First-principles data

With rev-vdW-DF2, we obtain for a sheet of alpha-GeSe in Pnma (3 layers) a CBM depth below vacuum of 3.82 eV. Experimentally, GeSe (Pnma) has an electron affinity of 4.27 eV (ionisation energy less the band gap). With HSE06@PBE, we obtain for the (001) RbLiF₂ surface in C2/c (3.9 Å film) a CBM depth below vacuum of 0.86 eV. With DFT (PBEsol), we obtain for the (10-10) surface of w-BN in P63mc (11.0 Å film) a CBM depth below vacuum of 2.71 eV. As measured, BN (cubic, F-43m) has an electron affinity of -0.3 eV. Calculations on the (110) MgWO₄ surface in I4₁/amd (4.8 Å film) with DFT (PBEsol) yield a CBM depth below vacuum of 3.83 eV. Calculations on the (010) Mg₂SnO₄ surface in Pbam (14.7 Å film) with PBE0@PBE yield a CBM depth below vacuum of 2.98 eV. With SCAN, we obtain for an isolated sheet of SnPt₂S₃Se₃ in Cm (2 layers) (remark: doubtful) a CBM depth below vacuum of 4.68 eV. Calculations on the (010) surface of Ca4PAsI2 in C2/m (6.5 Å film) with HSE06@PBE yield a CBM depth below vacuum of 2.53 eV. Calculations on the (11-20) surface of Al2NP in R3m (5.2 Å film) with DFT (PBEsol) yield a CBM depth below vacuum of 4.44 eV. Calculations on the (112̄0) Mg₅S₄Te surface in R3̄m (7.5 Å film) with RPBE yield a CBM depth below vacuum of 3.16 eV. Calculations on the (010) CdTaVO₆ surface in Cm (5.5 Å film) with DFT (PBEsol) yield a CBM depth below vacuum of 5.27 eV. Calculations on an isolated sheet of Ti₂Cl₃Br₃ in Cm (2 layers) with PBE+D3(BJ) (remark: doubtful) yield a CBM depth below vacuum of 5.12 eV. With rev-vdW-DF2, we obtain for a sheet of SnPtS2TeSe a CBM depth below vacuum of 4.71 eV. Calculations on an isolated sheet of Li₂TeO₃ in C2/c (1 layer) with HSE06@PBE yield a CBM depth below vacuum of 1.19 eV. With DFT (PBEsol), we obtain for the (0001) rhombohedral In₂O₃ surface (9.7 Å film) a CBM depth below vacuum of 5.12 eV. In the lab, In2O3 (Ia-3) shows an electron affinity of 4.45 eV. With DFT-LDA, we obtain for the (001) alpha-NaVO₃ surface (8.4 Å film) a CBM depth below vacuum of 3.92 eV. With r2SCAN+rVV10, we obtain for an isolated sheet of InGa₅Te₆ in Cm (1 layer) a CBM depth below vacuum of 3.74 eV. Calculations on a sheet of TlInAl2Br8 in P-1 (2 layers) with DFT-LDA yield a CBM depth below vacuum of 4.23 eV. Calculations on the (100) Si₅C surface in I4̄m2 (5.4 Å film, hydrogen-capped) with DFT (PBE) yield a CBM depth below vacuum of 3.71 eV. Calculations on an isolated sheet of Sn₂SSe with r2SCAN meta-GGA (remark: doubtful) yield a CBM depth below vacuum of 3.26 eV. With DFT (PBE), we obtain for the (100) SnGe₄ surface in C2/m (12.1 Å film, hydrogen-capped) a CBM depth below vacuum of 4.08 eV. With DFT-LDA, we obtain for an isolated sheet of Bi₂PCl₂I in Pmn2₁ (2 layers) a CBM depth below vacuum of 4.36 eV. With r2SCAN+rVV10, we obtain for an isolated sheet of MgSn₂O₃ in C2/m (1 layer) a CBM depth below vacuum of 2.52 eV. Calculations on the (112̄0) CuPt-ordered In₂AsSb surface in R3m (4.5 Å film) with DFT (PBEsol) yield a CBM depth below vacuum of 3.71 eV. With HSE06 hybrid DFT, we obtain for neutral Ga on the S site in a sheet of GaS (36-atom cell) (remark: doubtful) a CBM depth below vacuum of 4.97 eV.